Simulation summary

According to r2SCAN, ScTaRu2 (space group Fm-3m) has an average volume per atom of 15.8 Å3/atom.

At the HSE06 level, anosovite-type Ta3N5 shows an average volume per atom of 12.7 Å3/atom. Experiment gives it a volume of 12.82 Å³/atom (diffraction).

According to r2SCAN+U, Cr2O(PO4) (space group Pnma) has an average volume per atom of 10.9 Å3/atom.

According to rev-vdW-DF2, Ba2CuO3 (space group #71) has an average volume per atom of 17.0 Å3/atom.

According to r2SCAN, Tb5Rh2Te2 (space group #64) (no spin) has an average volume per atom of 26.2 Å3/atom.

According to r2SCAN+rVV10, Ni3GaTe2 (space group #194) has an average volume per atom of 18.1 Å3/atom.

At the r2SCAN level, CuAl5Se8 (space group #216) shows an average volume per atom of 20.9 Å3/atom.

At the r2SCAN level, HoNiSn (space group #62) shows an average volume per atom of 19.9 Å3/atom.

At the r2SCAN level, Ag2GeS3 (space group #14) shows an average volume per atom of 22.2 Å3/atom. Measurements on Ag2GeS3 (Cmc21) find a volume of 22.06 Å³/atom (diffraction).

According to HSE06, Ba3Nb4O12 (space group Im-3m) has an average volume per atom of 13.8 Å3/atom.

At the r2SCAN+rVV10 level, Ag2SiS3 (space group #9) shows an average volume per atom of 20.2 Å3/atom.

According to r2SCAN+U, BaVSi2O7 (space group #87) has an average volume per atom of 13.0 Å3/atom.

According to r2SCAN, Tb2Rh2Ge (space group C2/c) has an average volume per atom of 19.8 Å3/atom.

At the r2SCAN+rVV10 level, Li2MgBr4 (space group #65) shows an average volume per atom of 23.0 Å3/atom.

At the r2SCAN+rVV10 level, Zr2SeS5 (space group #6) shows an average volume per atom of 21.6 Å3/atom.

At the r2SCAN+U level, Mg4MnTiO8 (space group #10) shows an average volume per atom of 10.6 Å3/atom.